tetragonal ordered Cd0.5Zn0.5S in I-42d
functional: DFT-HSE06
calculated E_g (direct): 2.60 eV
calculated band gap in the presence of spin-orbit coupling: 2.59 eV

tetragonal SrPbBr2F2 in P4mm
functional: DFT-HSE06
calculated E_g (direct): 4.38 eV
calculated band gap in the presence of spin-orbit coupling: 3.82 eV
calculated SOC-corrected minimum direct gap: 3.91 eV

orthorhombic Tl2HgF4 in Cmmm
functional: DFT-HSE06
calculated E_g (direct): 3.71 eV
calculated band gap in the presence of spin-orbit coupling: 2.86 eV
calculated SOC-corrected minimum direct gap: 3.52 eV

monoclinic tantalum(V) oxide in Cm
functional: DFT-r2SCAN
calculated E_g (direct): 3.68 eV
calculated band gap in the presence of spin-orbit coupling: 3.56 eV
experiment: Ta2O5 (Amm2): band gap = 4.0 eV (powder, diffuse reflectance); Ta2O5 (phase not stated): band gap = 4.0 eV (n-type)

C18H28FeN14O2Se2 in P-1
functional: DFT-HSE06
calculated E_g (direct): 4.01 eV
calculated band gap in the presence of spin-orbit coupling: 3.99 eV

monoclinic RbVF4 in C2/c
functional: DFT-HSE06
calculated E_g (direct): 3.52 eV

trigonal Rb3CeV2O8 in P-3m1
functional: DFT-HSE06
calculated E_g (direct): 2.69 eV

triclinic P2S7 in P-1
functional: DFT-HSE06
calculated E_g (direct): 2.83 eV
calculated band gap in the presence of spin-orbit coupling: 2.73 eV